Simulation summary

According to HSE06+D3, SnIBr2 [C2/m] (-1% biaxial strain in the (001) plane) has a theoretical electronic band gap of 2.90 eV.

At the HSE06+D3 level, F3P [#40] shows an onset of the high-absorption region (α ≥ 10/μm) of 7.559 eV, a reflectance at 589 nm of 2.469 %, a real part of the complex refractive index at 589 nm of 1.373, an extinction coefficient k at 589 nm of 0.000, a real part of the complex refractive index at 193 nm of 1.550 and an extinction coefficient k at 193 nm of 0.000.

At the DFT (PBEsol) level, MgIn2SnAs4 [Aem2] shows an energy difference ΔE with respect to the I-42m ordered configuration of 9.401 meV atom⁻¹.

According to SevenNet-0+D3(BJ) (machine-learned potential), β-O (+1% biaxial strain in the (0001) plane) (remark: doubtful: it relaxed to a cell whose proportions differ from the given one's by over 8%) has an elastic strain energy of 0.344 meV atom⁻¹ and an average in-plane stress (σ_xx + σ_yy)/2 (tensile > 0) of 0.281 GPa.

At the SevenNet-l3i5 (machine-learned potential) level, MnH2 [I4/mmm] (at 15 GPa) (remark: not the ground state) shows a mean atomic volume of 5.5 A^3/atom.

According to HSE06 hybrid DFT, Ge2O8SiSn [#47] (+1% uniaxial strain along [001]) has a theoretical lowest direct bandgap of 3.479 eV.

According to r2SCAN meta-GGA, BiCa5O2P [#8] (remark: doubtful) has a harmonic mean of the directional hole effective masses of 0.591 m_e.

According to DFT (PBEsol), Co3CuO [Pm-3m] has a theoretical electronic band gap of 0.00 eV.

At the EAM (force field) level, Al2Au3PdZr2 [#156] shows a G_H of 14.05 GPa, a Young's modulus E in the Hill approximation of 40.23 GPa, a C11 of 108.3 GPa, a C12 of 96.90 GPa, a C13 of 77.72 GPa and a C33 of 179.0 GPa.

At the GLLB-SC level, AlMgScTe4 [#82] (+0.5% uniaxial strain along [110]) shows an effective mass of electrons of 0.56 m_e.

At the HSE06+D3(BJ) level, ReWS3Se [P3m1] shows a mean atomic volume of 17.4 A^3/atom.

According to BLYP, Al2InN4Sc [#119] (on the lattice of YScAl2N4) has a theoretical electronic band gap of 1.62 eV.

At the r2SCAN meta-GGA level, YTi2Ir2 [I4/mmm] shows a mean atomic volume of 19.2 A^3/atom.

According to DFT (PBEsol), Co3FeNi4 [#71] (+1.6% biaxial strain in the (100) plane, other dimensions held) has a mean density of states in a window of roughly ±0.2 eV centred on E_F of 1.123 states/eV per atom, a spin polarization near E_F of -70.40 %, a largest on-site spin moment of 2.605 Bohr magnetons, an elastic strain energy of 7.570 meV atom⁻¹ and an average in-plane stress (σ_xx + σ_yy)/2 (tensile > 0) of 7.223 GPa.

According to r2SCAN meta-GGA, Ge2NbSi2Ti [#5] (-2.4% uniaxial strain along [010]) has a mean atomic volume of 14.9 A^3/atom.

According to HSE06 hybrid DFT, PtSe8Sn2Ti [#8] has a theoretical electronic band gap of 0.00 eV.

At the PET-OMAD-S (machine-learned potential) level, layered perovskite Nb2O7Sr2 [#36] (-1.5% biaxial strain in the (001) plane) shows an elastic strain energy of 3.454 meV atom⁻¹ and an average in-plane stress (σ_xx + σ_yy)/2 (tensile > 0) of -2.591 GPa.

According to DFT (PBEsol), Hf3IrAu2Al3 [P-62m] (at 8 GPa) has a mean atomic volume of 16.7 A^3/atom.

According to r2SCAN meta-GGA, InGaP2 [P3m1] (+0.75% biaxial strain in the (0001) plane) has a harmonic mean of the directional hole effective masses of 0.234 m_e, an elastic strain energy of 1.268 meV atom⁻¹ and an average in-plane stress (σ_xx + σ_yy)/2 (tensile > 0) of 1.230 GPa.

At the HISS level, Lu2TeS [R-3m] shows a theoretical electronic band gap of 0.00 eV.

According to rVV10, CFN [Imm2] (at 1 GPa) has a harmonic mean of the directional hole effective masses of 2.821 m_e.

According to WC, Cl4Cs2InK [#8] has a formation energy per atom of -1.88 eV atom⁻¹.

At the DFT (PBEsol) level, 2H-AlP shows an effective mass of electrons of 0.32 m_e.

According to HSE06 hybrid DFT, KRhF6 [R-3] (remark: doubtful: the cells may differ in a second way, such as a distortion that only some of them made, so their differences needn't come from the stated change) has a theoretical electronic band gap of 1.85 eV.

At the HSE06 hybrid DFT level, InS2Sb [#160] (-0.75% biaxial strain in the (0001) plane) shows an effective mass of electrons of 0.29 m_e.

At the WC level, CoZn [#59] (on the lattice of PdZn) shows a mean density of states in a window of roughly ±0.2 eV centred on E_F of 0.919 states/eV per atom, a ⟨v_F⟩ of 2.756 10⁵ m/s, a spin polarization near E_F of -59.03 % and a largest on-site spin moment of 1.577 Bohr magnetons.

At the PET-MAD-S 1.6 (machine-learned potential) level, Au8Zn2Mg [C2/m] shows a formation energy per atom of -0.24 eV atom⁻¹.

According to r²SCAN+D3(BJ), C10H18Br2N4S2Sn [#2] (at 0.5 GPa) (remark: without LO-TO splitting) has an ω_max(Γ) of 3438 1/cm.

At the rVV10 level, C4H11NO2Te [#31] (at 6 GPa) (remark: without LO-TO splitting) shows an ω_max(Γ) of 3279 1/cm.

At the r2SCAN meta-GGA level, AsAu2K [#63] shows a mean atomic volume of 28.8 A^3/atom.

According to optPBE-vdW, CoYZn4 [#216] (at 5 GPa) (remark: doubtful: the gap is so narrow that the bands may be inverted) has a harmonic mean of the directional hole effective masses of 0.166 m_e.

At the DFT (PBEsol) level, Cu2HfTe3 [#12] shows a mean atomic volume of 23.8 A^3/atom. When Cu2HfTe3 (C2/m) is measured, the volume is 24.42 Å³/atom (diffraction).